Task: estimate the HSE result for Na2YScTe4 [P2/m].
Answer: enthalpy of formation -1.47 eV/atom

Task: estimate the HSE result for Ba3SrTa2O9 [P63/m].
Answer: computed E_g 5.78 eV

Task: estimate the DFT-LDA result for a sheet of ZnCl2 (-0.75% biaxial strain in its plane).
Answer: elastic strain energy 0.834 meV/atom and average in-plane stress (tensile positive) -0.523 N/m

Task: estimate the GGA-PBEsol result for L12 Fe3Pt [Pm-3m].
Answer: electronic density of states near the Fermi level (within about 0.2 eV) 1.116 states/eV per atom, mean Fermi speed 3.200 10⁵ m/s, spin polarisation of the electronic states near the Fermi level -46.14 % and largest on-site spin moment 2.688 μ_B
In the lab, it shows an ordered moment of 2.7 μB (for Fe).

Task: estimate the HSE result for Cd4Zn4Se7Te [P3m1].
Answer: computed E_g^dir 0.749 eV

Q: What does rev-vdW-DF2 give for Ta2ReS2Se4 [P3m1]?
A: The computed E_g is 0.00 eV.

Q: What does r²SCAN give for Pb2Si2CGe3 [Cmm2] (on the lattice of Sn2Si2CGe3)?
A: The average nearest-neighbor distance is 2.214 Å and the average of the 4 shortest interatomic distances from the Pb site is 2.568 Å.

Task: estimate the WC result for orthorhombic cesium lead bromide (under biaxial strain of -1.5% in the (010) plane).
Answer: computed E_g^dir 2.830 eV

Task: estimate the LDA+U+SOC result for BaCeMn2O6 [P4/mmm].
Answer: magnetic moment per atom 0.69 μ_B/atom

Task: estimate the GGA-PBEsol result for Hg3Cu7 [C2/m] (+3% [001] uniaxial strain, lateral dimensions fixed).
Answer: electronic density of states near the Fermi level (within about 0.2 eV) 0.282 states/eV per atom and stress along the uniaxial loading direction (positive for tension) 4.510 GPa

Task: estimate the DFT-LDA result for Al2SSe2 [Cc] (-1% uniaxial strain along [001]).
Answer: computed E_g 2.58 eV

Task: estimate the GGA-PBEsol result for MgHf2Ni9 [P4/mmm] (+2.4% biaxial strain in the (001) plane) (remark: doubtful).
Answer: elastic strain energy 10.18 meV/atom

Q: What does SevenNet-0 (machine-learned potential) give for Fe3CoNi12 [P4/mmm]?
A: The K_0 is 179 GPa.

Q: What does GGA-PBEsol give for In5Ga3As5Sb3 [R3m]?
A: The atomic volume is 28.5 Å³ per atom.

Q: What does HSE06+D3(BJ) give for 4Hb-tantalum disulfide?
A: The electronic density of states near the Fermi level (within about 0.4 eV) is 0.407 states/eV per atom.

Q: What does HSE give for Ba2Zn2PAsO [Cm] (remark: doubtful)?
A: The directional harmonic mean hole mass ⟨1/m_h*⟩⁻¹ is 0.402 mₑ.

Q: What does vdW-DF2 give for Zr2PtIr3Si4 [P-4m2]?
A: The atomic volume is 17.1 Å³ per atom.

Q: What does r²SCAN give for Co6PtGe4 [P3m1] (under biaxial strain of -3% in the (0001) plane) (remark: doubtful)?
A: The atomic volume is 13.0 Å³ per atom.

Q: What does r²SCAN give for Ni5IrGe3 [Amm2]?
A: The K_0 is 206 GPa.

Task: estimate the HSE result for Cs2SnPbSe6 [P1] (remark: doubtful: it relaxed to a cell whose proportions differ from the given one's by over 8%).
Answer: electron effective mass 0.76 mₑ

Task: estimate the PET-MAD-S 1.6 (machine-learned potential) result for LaPdAuSn2 [P4/nmm].
Answer: enthalpy of formation -0.77 eV/atom

Q: What does SG4 give for Y2RePt3Si4 [P-4m2]?
A: The electronic density of states near the Fermi level (within about 0.2 eV) is 0.375 states/eV per atom.

Task: estimate the mBEEF result for CsBe4As3 [P4/mmm].
Answer: directional harmonic mean hole mass ⟨1/m_h*⟩⁻¹ 0.289 mₑ

Task: estimate the GGA-PBEsol result for Si3GeC2 [Cmc21] (uniaxial strain ε = -0.5% along [100]).
Answer: atomic volume 13.2 Å³ per atom